* Fe4PtNi3 (C2/m, #12), (001)-plane biaxial strain: -1%: GGA-PBEsol lattice parameter a 8.729 Å, b 5.002 Å, lattice parameter c 4.417 Å, theoretical density 10.90 g/cm³, mean distance to the closest neighbouring atom 2.476 Å, distance from platinum to the closest atom in its first coordination shell 2.501 Å
* Al2Cu (C2/m, #12), (001)-plane biaxial strain: +1%: r²SCAN lattice parameter a 13.95 Å, b 2.799 Å, lattice parameter c 4.601 Å, theoretical density 4.558 g/cm³, mean distance to the closest neighbouring atom 2.622 Å, distance from aluminum to the closest atom in its first coordination shell 2.614 Å; vs experiment: unstrained Al2Cu (θ, I4/mcm): density 4.27 g/cm³
* AlB3N3P (P3m1): PBE+D3(BJ) lattice parameter a 2.568 Å, lattice parameter c 11.56 Å, theoretical density 3.329 g/cm³, mean distance to the closest neighbouring atom 1.675 Å
* Ta3W3N4 (P4mm, #99), under uniaxial strain of +0.5% in the [110] direction: r²SCAN lattice parameter a 3.036 Å, lattice parameter c 12.71 Å, theoretical density 16.30 g/cm³, mean distance to the closest neighbouring atom 2.185 Å, distance from nitrogen to the closest atom in its first coordination shell 2.169 Å, maximum distance from N to its first-shell neighbors 2.289 Å
* WAl4 (Cm), -0.5% biaxial strain in the (010) plane: GGA-PBE lattice parameter a 5.252 Å, b 17.87 Å, lattice parameter c 5.217 Å, theoretical density 6.028 g/cm³, mean distance to the closest neighbouring atom 2.622 Å, distance from tungsten to the closest atom in its first coordination shell 2.548 Å; vs experiment: unstrained WAl4 (Cm): density 6.04 g/cm³ (X-ray)
* ordered InP0.75Sb0.25 (Amm2, #38), under uniaxial strain of -1.2% in the [010] direction: GGA-PBE lattice parameter a 4.329 Å, b 8.577 Å, lattice parameter c 12.35 Å, theoretical density 4.881 g/cm³, mean distance to the closest neighbouring atom 2.611 Å, distance from phosphorus to the closest atom in its first coordination shell 2.561 Å
* FeNi5 (P-3m1, #164): GGA-PBE lattice parameter a 2.495 Å, lattice parameter c 12.26 Å, theoretical density 8.776 g/cm³, mean distance to the closest neighbouring atom 2.490 Å, distance from iron to the closest atom in its first coordination shell 2.495 Å, maximum distance from Fe to its first-shell neighbors 2.507 Å
* PdNiGe (P4/nmm, #129): GGA-PBE lattice parameter a 3.642 Å, lattice parameter c 6.294 Å, theoretical density 9.459 g/cm³, mean distance to the closest neighbouring atom 2.419 Å; vs experiment: a = 3.595, c = 6.272 Å (PbFCl type, X-ray diffraction), density 9.74 g/cm³ (PbFCl type, X-ray density, X-ray diffraction)
* SiC (P-6m2, #187): rev-vdW-DF2 lattice parameter a 3.097 Å, lattice parameter c 6.644 Å, theoretical density 2.412 g/cm³, mean distance to the closest neighbouring atom 1.788 Å, distance from carbon to the closest atom in its first coordination shell 1.788 Å, maximum distance from C to its first-shell neighbors 1.788 Å; vs experiment: SiC (phase not stated): density 3160 kg/m³, or 3.16 g/cm³ (293 K, high purity)
* BaTiO3 (Amm2, #38), (001)-plane biaxial strain: -1%: GGA-PBE lattice parameter a 3.932 Å, b 5.716 Å, lattice parameter c 5.850 Å, theoretical density 5.890 g/cm³, mean distance to the closest neighbouring atom 2.063 Å, distance from barium to the closest atom in its first coordination shell 2.783 Å; vs experiment: BaTiO3 (Amm2): a = 3.99, b = 5.669, c = 5.682 Å (diffraction, on the paper's own axes); unstrained BaTiO3 (P4mm): density 6.017 g/cm³ (theoretical (fully dense) density)
* MnAs (Pnma, #62): GGA-PBEsol lattice parameter a 5.420 Å, b 3.372 Å, lattice parameter c 5.968 Å, theoretical density 7.907 g/cm³, mean distance to the closest neighbouring atom 2.334 Å, distance from arsenic to the closest atom in its first coordination shell 2.334 Å; vs experiment: MnAs (P63/mmc): density 6.3 g/cm³
* InB2AlP4 (Amm2, #38): GGA-PBEsol lattice parameter a 3.514 Å, b 7.029 Å, lattice parameter c 21.49 Å, theoretical density 3.596 g/cm³, mean distance to the closest neighbouring atom 2.132 Å, distance from boron to the closest atom in its first coordination shell 2.025 Å
* CdI2-type HfSe2: PBE+D3(BJ) lattice parameter a 3.716 Å, lattice parameter c 6.066 Å, theoretical density 7.702 g/cm³, mean distance to the closest neighbouring atom 2.669 Å, distance from selenium to the closest atom in its first coordination shell 2.669 Å, maximum distance from Se to its first-shell neighbors 2.669 Å; vs experiment: a = 3.733, c = 6.146 Å (C6), density 7.46 g/cm³
* Sc2GaAlO6 (P-6m2, #187): r²SCAN lattice parameter a 3.255 Å, lattice parameter c 11.63 Å, theoretical density 4.397 g/cm³, mean distance to the closest neighbouring atom 1.937 Å, distance from oxygen to the closest atom in its first coordination shell 1.853 Å, maximum distance from O to its first-shell neighbors 2.131 Å
* ordered Mg0.75Zn0.25O (Pm-3m, #221), under uniaxial strain of +2.4% in the [111] direction: GGA-PBEsol lattice parameter a 4.250 Å, theoretical density 4.378 g/cm³, mean distance to the closest neighbouring atom 2.125 Å, distance from oxygen to the closest atom in its first coordination shell 2.125 Å, maximum distance from O to its first-shell neighbors 2.125 Å, mean ε_trans -0.430 %
* ordered GeTe0.25Se0.75 (R3m, #160), at 4 GPa: GGA-PBEsol lattice parameter a 7.828 Å, lattice parameter c 9.686 Å, theoretical density 6.348 g/cm³, mean distance to the closest neighbouring atom 2.675 Å, distance from germanium to the closest atom in its first coordination shell 2.664 Å, maximum distance from Ge to its first-shell neighbors 2.899 Å
* Sr2ZrRuO6 (I4/m), -1% uniaxial strain along [001]: GGA-PBE lattice parameter a 5.720 Å, lattice parameter c 8.085 Å, theoretical density 5.819 g/cm³, mean distance to the closest neighbouring atom 2.131 Å, distance from strontium to the closest atom in its first coordination shell 2.652 Å, maximum distance from Sr to its first-shell neighbors 3.084 Å
* ordered Hg0.5Zn0.5Se (P3m1, #156), under uniaxial strain of -2% in the [0001] direction: GGA-PBEsol lattice parameter a 4.172 Å, lattice parameter c 6.739 Å, theoretical density 6.929 g/cm³, mean distance to the closest neighbouring atom 2.493 Å, distance from selenium to the closest atom in its first coordination shell 2.428 Å, maximum distance from Se to its first-shell neighbors 2.618 Å
* PbZrO3 (Amm2, #38), (001)-plane biaxial strain: +2%: GGA-PBE lattice parameter a 4.249 Å, b 6.045 Å, lattice parameter c 5.972 Å, theoretical density 7.502 g/cm³, mean distance to the closest neighbouring atom 2.125 Å, distance from lead to the closest atom in its first coordination shell 2.368 Å; vs experiment: PbZrO3 (Amm2): a = 4.134, b = 5.89, c = 5.897 Å (diffraction, on the paper's own axes); unstrained PbZrO3 (Pbam): density 8.3 g/cm³
* ferberite (FeWO4) (P2/c, #13): GGA-PBE lattice parameter a 4.724 Å, b 5.742 Å, lattice parameter c 4.991 Å, theoretical density 7.450 g/cm³, mean distance to the closest neighbouring atom 1.908 Å, β (conventional cell) 90.39 deg; vs experiment: a = 4.742, b = 5.722, c = 4.971 Å (synchrotron powder XRD, on the paper's own axes), density 7.5 g/cm³
* TaWS2Se2 (P3m1, #156), under uniaxial strain of +2.4% in the [1-100] direction: PBE+D3(BJ) lattice parameter a 3.341 Å, lattice parameter c 24.71 Å, theoretical density 8.283 g/cm³, mean distance to the closest neighbouring atom 2.491 Å, distance from tungsten to the closest atom in its first coordination shell 2.425 Å, maximum distance from W to its first-shell neighbors 2.566 Å
* ordered In0.5Al0.5N (P3m1, #156), (11-20)-plane biaxial strain: -1%: GGA-PBEsol lattice parameter a 3.289 Å, lattice parameter c 5.394 Å, theoretical density 5.529 g/cm³, mean distance to the closest neighbouring atom 1.943 Å, distance from nitrogen to the closest atom in its first coordination shell 1.857 Å, maximum distance from N to its first-shell neighbors 2.163 Å
* GeSe, free-standing 2D crystal: GGA-PBEsol lattice parameter a 3.945 Å, b 4.063 Å, mean distance to the closest neighbouring atom 2.503 Å, height difference Δz between the highest and lowest atoms 2.643 Å, distance from germanium to the closest atom in its first coordination shell 2.503 Å, maximum distance from Ge to its first-shell neighbors 2.667 Å
* KNaVF6 (F-43m, #216): GGA-PBEsol lattice parameter a 8.226 Å, theoretical density 2.709 g/cm³, mean distance to the closest neighbouring atom 2.016 Å, distance from sodium to the closest atom in its first coordination shell 2.260 Å, maximum distance from Na to its first-shell neighbors 2.260 Å